SevenNet-l3i5 (machine-learned potential) run on ScY2AlO6 [R3, No. 146] finished: C44 = 70.46 GPa, Poisson's ratio (Voigt–Reuss–Hill average) = 0.319, polycrystalline P-wave velocity = 7.341 km/s, transverse acoustic velocity vT in polycrystalline form = 3.783 km/s, θD from elastic constants = 544.4 K
r2SCAN meta-GGA run on wurtzite indium nitride finished: C44 = 51.02 GPa, Poisson's ratio (Voigt–Reuss–Hill average) = 0.319, empirical-model Hv = 8.595 GPa, polycrystalline P-wave velocity = 5.590 km/s, transverse acoustic velocity vT in polycrystalline form = 2.885 km/s, θD from elastic constants = 384.6 K; vs lab value: nanoindentation hardness 8.8 GPa (295 K, nanoindentation on the basal faces), Debye temperature 660 K (calorimetric, fit over narrow temperature range, heat capacity Debye fit); InN (P63mc): C44 55 GPa (film, grazing-incidence inelastic x-ray scattering)
MACE-MPA-0 (machine-learned potential) run on Pb2ZrTaO6 [P4/mmm, No. 123] finished: C44 = 46.42 GPa, Poisson's ratio (Voigt–Reuss–Hill average) = 0.335, polycrystalline P-wave velocity = 5.011 km/s, transverse acoustic velocity vT in polycrystalline form = 2.499 km/s, θD from elastic constants = 343.9 K
DFT (PBEsol) run on gold (Au) [Fm-3m, No. 225] finished: C44 = 38.11 GPa, Poisson's ratio (Voigt–Reuss–Hill average) = 0.429, polycrystalline P-wave velocity = 3.316 km/s, transverse acoustic velocity vT in polycrystalline form = 1.166 km/s, θD from elastic constants = 152.7 K; vs lab value: C44 43.6 GPa (single crystal, 298 K), Poisson's ratio 0.42 (fcc, as drawn), longitudinal speed of sound 3.24 km/s (approximate), transverse speed of sound 1.2 km/s (approximate), Debye temperature 162 K (calorimetric, limit T to 0 K)
PBE+D3(BJ) run on GeSSe [P3m1, No. 156] finished: C44 = 10.98 GPa
PET-OMat-S (machine-learned potential) run on Mo2Cr2CN3 [P3m1, No. 156] finished: C44 = 214.8 GPa, Poisson's ratio (Voigt–Reuss–Hill average) = 0.231, polycrystalline P-wave velocity = 8.652 km/s, transverse acoustic velocity vT in polycrystalline form = 5.120 km/s, θD from elastic constants = 804.1 K
MACE-MPA-0 (machine-learned potential) run on Bi2SbTe2S [P-3m1, No. 164] finished: C44 = 36.52 GPa, Poisson's ratio (Voigt–Reuss–Hill average) = 0.393, polycrystalline P-wave velocity = 2.946 km/s, transverse acoustic velocity vT in polycrystalline form = 1.239 km/s, θD from elastic constants = 134.1 K
PET-OMat-S (machine-learned potential) run on Ti2HfCN2 [P3m1] finished: C44 = 171.8 GPa
DFT (PBE) run on B2 CoAl [Pm-3m] finished: C44 = 142.0 GPa, Poisson's ratio (Voigt–Reuss–Hill average) = 0.249, polycrystalline P-wave velocity = 7.306 km/s, transverse acoustic velocity vT in polycrystalline form = 4.223 km/s, θD from elastic constants = 615.4 K; vs lab value: Debye temperature 630 K (calorimetric, adiabatic low-temperature calorimetry)
vdW-DF run on Ge3Si [P-4m2] finished: C44 = 51.45 GPa, Poisson's ratio (Voigt–Reuss–Hill average) = 0.196, empirical-model Hv = 6.482 GPa, polycrystalline P-wave velocity = 5.232 km/s, transverse acoustic velocity vT in polycrystalline form = 3.217 km/s, θD from elastic constants = 363.3 K
PET-MAD-S 1.6 (machine-learned potential) run on ZrMoN2 [P-3m1, No. 164] finished: C44 = 201.2 GPa
MACE-MPA-0 (machine-learned potential) run on NiAs-type MoN [P63/mmc] finished: C44 = 47.66 GPa, Poisson's ratio (Voigt–Reuss–Hill average) = 0.420, polycrystalline P-wave velocity = 7.034 km/s, transverse acoustic velocity vT in polycrystalline form = 2.605 km/s, θD from elastic constants = 404.8 K